Formula; Space group; Method; Formation energy [eV atom⁻¹]; lab value
Sn3In2Rh6B2; No. 189; DFT (r2SCAN); -0.5; -
SnCs2Cl4; No. 139; r2SCAN+rVV10; -1.9; -
Ta2BCl2; No. 164; r2SCAN+rVV10; -1.2; -
CoTe2; No. 166; r2SCAN+rVV10; -0.1; CoTe2 (Pnnm): formation enthalpy -19.5 kcal/mol (measured at 603-723 K, corrected to 298 K with estimated heat capacity change, emf cell)
Te2ICl; No. 12; HSE06+D3; -0.2; -
CrSrTe2; No. 63; r2SCAN+rVV10; -1.0; -
K2AgVS4; Fddd; r2SCAN+rVV10; -1.1; -
Sn2Li3; No. 139; DFT-PBEsol; -0.3; -
CsPb3; P63/mmc; DFT-PBEsol; -0.1; -
L21 AlZnCu2; No. 225; DFT (r2SCAN); -0.2; -
ZrCl4; No. 74; r2SCAN+D4; -2.1; ZrCl4 (P2/c): formation enthalpy -233 kcal/mol (298 K)
Cu2RbCsO2; No. 38; r2SCAN+rVV10; -1.1; -
Pb2Si5N8; No. 31; DFT (r2SCAN); -0.9; -
SbTeI; Pnma; rev-vdW-DF2; -0.2; SbTeI (C2/m): formation enthalpy -55.9 kJ/mol, or -0.193 eV per atom (at 298 K, by electromotive force measurements)
K2Ge(IO3)6; P3; DFT (r2SCAN); -0.7; -
Zn6Ge3Se5S7; No. 1; DFT (r2SCAN); -0.7; -